At the DFT-LDA level, a two-dimensional crystal of 1T-SnSSe (4 layers) shows a calculated band-gap energy of 0.46 eV. Experimentally, SnSSe (alloy, P-3m1) has a band gap of 1.59 eV (nanostructure, diffuse reflectance).
According to PBE+D3(BJ), Cs4Hg2TeS3 (Pm) has a calculated band-gap energy of 1.79 eV.